Simulation summary

WCo2Ge3 (P-4m2), at the lattice parameters of Co2WSi3 | DFT-PBEsol | second-order elastic constant C33: 416.9 GPa | second-order elastic constant C44: 61.39 GPa | Poisson's ratio (Voigt–Reuss–Hill average): 0.354 | polycrystalline longitudinal sound velocity: 5.936 km s⁻¹ | transverse elastic wave velocity in the polycrystal: 2.818 km s⁻¹ | θD^el: 398.1 K
Pt2SiGe2 (R3m) | PET-OMAD-S (machine-learned potential) | formation enthalpy: 0.10 eV atom⁻¹
WRuO5 (C2/c) | MACE-MPA-0 (machine-learned potential) | average volume per atom: 12.5 Å³/atom
P (phosphorus) (R-3m) | rev-vdW-DF2 | average volume per atom: 24.6 Å³/atom [experiment: P (Cmce): volume 19.03 Å³/atom (293 K, diffraction)]
CaCd5Se6 (C2/m) | hybrid DFT (HSE06) | calculated band gap Eg: 1.12 eV
CoV (Pm-3m), uniaxial strain ε = -1.5% along [111] | HSE03 | magnetization M: 1.01 μB/atom
URb2Br6 (Fm-3m) | DFT (r2SCAN) | average volume per atom: 37.3 Å³/atom
PtTiGe (P-43m) | r2SCAN+rVV10 | calculated band gap Eg: 0.00 eV
Ag6BiPS6 (R3) | rSCAN | formation enthalpy: -0.19 eV atom⁻¹
GaAlAg5Ca (Cmcm) | PET-OMat-S (machine-learned potential) | softest optical mode frequency at q = 0 (negative if unstable): 34.56 1/cm
VMgCl6 (R-3) | DFT (r2SCAN) | magnetization M: 0.12 μB/atom
In2Ni12MoV (I4/mmm) | PET-OMat-S (machine-learned potential) | formation enthalpy: -0.13 eV atom⁻¹
TlY2CsTe4 (P-6m2), under biaxial strain of +1.2% in the (0001) plane | DFT (r2SCAN) | harmonic mean of the directional hole effective masses: 0.661 m_0 | E_strained − E_unstrained: 1.837 meV per atom | average in-plane normal stress (+ tensile, − compressive): 0.671 GPa
Zr6PdSe2 (P-62m), at 5 GPa | DFT-PBEsol | average volume per atom: 18.8 Å³/atom
Pd3TiSi5 (Imm2) | mBEEF | formation enthalpy: -0.30 eV atom⁻¹
Ni6MgAs4 (P-6m2) | hybrid DFT (HSE06) (remark: doubtful: it includes the strain energy of another functional's geometry) | formation enthalpy: -0.38 eV atom⁻¹